Simulation summary

r2SCAN+D3(BJ) run on Al2Mg2S3Te2 in P-3m1, under biaxial strain of -1.6% in the (0001) plane (remark: without LO-TO splitting) finished: highest zone-center phonon = 581 cm-1
PET-OMat-S (machine-learned potential) run on Li4Sb2Sr in R-3m, under +4.5% shear between [1-100] and [0001] (remark: without LO-TO splitting) finished: highest zone-center phonon = 384 cm-1
PET-OMat-S (machine-learned potential) run on Mg5PdZn in P4/mmm (remark: without LO-TO splitting) finished: highest zone-center phonon = 283 cm-1
DFT-PBEsol run on Sc3Pb in Pm-3m (remark: without LO-TO splitting) finished: highest zone-center phonon = 206 cm-1
DFT-r2SCAN run on BaCuGaPd in R3m (remark: without LO-TO splitting) finished: highest zone-center phonon = 202 cm-1
PET-OMat-S (machine-learned potential) run on TaIrSn in F-43m (remark: without LO-TO splitting) finished: highest zone-center phonon = 189 cm-1
MACE-MPA-0 (machine-learned potential) run on C6HfMoSi4 in Pmm2 (remark: without LO-TO splitting) finished: highest zone-center phonon = 786 cm-1
MEAM (force field) run on L10 CoPt in P4/mmm, +2.4% axial strain along [110] at fixed cross-section (remark: without LO-TO splitting) finished: highest zone-center phonon = 212 cm-1
HISS run on LaZn4Pd in F-43m (remark: without LO-TO splitting) finished: highest zone-center phonon = 232 cm-1
MACE-MPA-0 (machine-learned potential) run on CuLu3O6 in P-1 (remark: without LO-TO splitting) finished: highest zone-center phonon = 614 cm-1
DFT-r2SCAN run on In2N4SnZn in I-4, under +4.5% shear between [100] and [001] (remark: without LO-TO splitting) finished: highest zone-center phonon = 624 cm-1
DFT-r2SCAN run on Sn3PO4F3 in P1, on the lattice of Ge3PO4F3 (remark: without LO-TO splitting) finished: highest zone-center phonon = 1064 cm-1 [observed: unstrained Sn3PO4F3 (R3): highest zone-centre phonon = 1058 cm⁻¹ (powder, FTIR absorption in KBr)]
r2SCAN+D3(BJ) run on beta-anhydrous oxalic acid, external pressure of 4 GPa (remark: without LO-TO splitting) finished: highest zone-center phonon = 2752 cm-1
DFT-r2SCAN run on Hg2Se4TeZn3 in R3m, external pressure of 4 GPa (remark: without LO-TO splitting) finished: highest zone-center phonon = 250 cm-1
DFT-PBEsol run on B2NP in P-4m2, +3% equibiaxial strain in (110), other strain components zero (remark: without LO-TO splitting) finished: highest zone-center phonon = 920 cm-1
DFT-r2SCAN run on Al2B6N5P3 in P3m1 (remark: without LO-TO splitting) finished: highest zone-center phonon = 1118 cm-1